{"formula": "3C-SiC", "sg": "F-43m", "xc": "r2SCAN meta-GGA", "ΔE_f [eV atom⁻¹]": -0.36, "measured": "formation enthalpy -73.1 kJ/mol (give or take 0.033, at 298 K)"}